Simulation summary

At the LDA level, a Zn(Li) center in MnLi2Br4 in Cmmm (1 of 8 replaced) shows a calculated maximum gap around the Fermi energy of 1.124 eV and a calculated gap between the highest occupied and lowest unoccupied levels of 0.045 eV.

At the HSE06 level, Mg16PSe15 in Imm2 shows a calculated maximum gap around the Fermi energy of 1.780 eV, a calculated gap between the highest occupied and lowest unoccupied levels of 1.530 eV and a max. atomic spin moment m_s of 0.493 μB.

According to HSE06, a vanadium atom occupying a Sn lattice site in SnLa2BaO6 in P21/c (1 of 4 replaced) has a calculated maximum gap around the Fermi energy of 3.206 eV, a calculated gap between the highest occupied and lowest unoccupied levels of 3.206 eV, a net spin magnetisation per cell of 1 μB and a max. atomic spin moment m_s of 0.856 μB.

According to MS1, an In(Mg) center in magnesium peroxide in Pa-3 (x_In = 6.25%) has a calculated maximum gap around the Fermi energy of 2.598 eV and a calculated gap between the highest occupied and lowest unoccupied levels of 2.598 eV. Experimentally, MgO2 (Pa-3) has an optical gap of 4.41 eV (nanostructure, UV-Vis absorption).